Experimentally, MnO2 (P42/mnm) has an ordered moment of 2.34 μB (for Mn). Within r²SCAN, β-MnO2 is found to have a density of states within about 0.4 eV of the Fermi energy of 0.037 states/eV per atom and a largest on-site spin moment of 2.397 μ_B.
A neutral N vacancy (next to 2 Nb and 4 Ti) in TiNbCN (I-4m2) (32-atom cell) was studied in PBE+D2, where its density of states within about 0.4 eV of the Fermi energy equals 0.358 states/eV per atom.
Within GGA-PBEsol, Ta5B6 (Cmmm, orthorhombic) is found to have a density of states within about 0.4 eV of the Fermi energy of 0.249 states/eV per atom.
Within LDA, TaWS2Se2 (P3m1) (remark: doubtful) is found to have a density of states within about 0.4 eV of the Fermi energy of 0.360 states/eV per atom.
Zinc replacing rhodium (Zn_Rh) in RhAl3 (P4/mmm, tetragonal) (sublattice concentration 1/8) was studied in r²SCAN, where its density of states within about 0.4 eV of the Fermi energy equals 0.372 states/eV per atom.
Silver replacing copper (Ag_Cu) in LiYCu4 (F-43m, cubic) (sublattice concentration 1/16) was studied in GGA-PBEsol, where its density of states within about 0.4 eV of the Fermi energy equals 0.511 states/eV per atom.
Selenium replacing boron (Se_B) in CrB-type NbB (Cmcm, orthorhombic) (sublattice concentration 1/14) was studied in GGA-PBEsol, where its density of states within about 0.4 eV of the Fermi energy equals 0.317 states/eV per atom.
PbCdTe2 (R-3m, rhombohedral) was studied in r²SCAN, where its density of states within about 0.4 eV of the Fermi energy equals 0.080 states/eV per atom.
Within GGA-PBE, MnBiFe2O6 (R3, rhombohedral) (remark: not the ground state) is found to have a density of states within about 0.4 eV of the Fermi energy of 0.806 states/eV per atom, a spin polarization around the Fermi energy of -32.12 % and a largest on-site spin moment of 3.528 μ_B.
In experiments on Fe (Im-3m), the ordered moment is 2.2 μB (for Fe, neutron scattering). bcc Fe (Im-3m) was studied in GGA-PBE, where its density of states within about 0.4 eV of the Fermi energy equals 0.922 states/eV per atom, its spin polarization around the Fermi energy equals 36.45 % and its largest on-site spin moment equals 2.138 μ_B.
Within LDA, B2 PtAl is found to have a density of states within about 0.4 eV of the Fermi energy of 0.337 states/eV per atom.
Within r²SCAN, phosphorus replacing boron (P_B) in Mo3B2 (P4/mbm, tetragonal) (sublattice concentration 1/12) is found to have a density of states within about 0.4 eV of the Fermi energy of 0.524 states/eV per atom.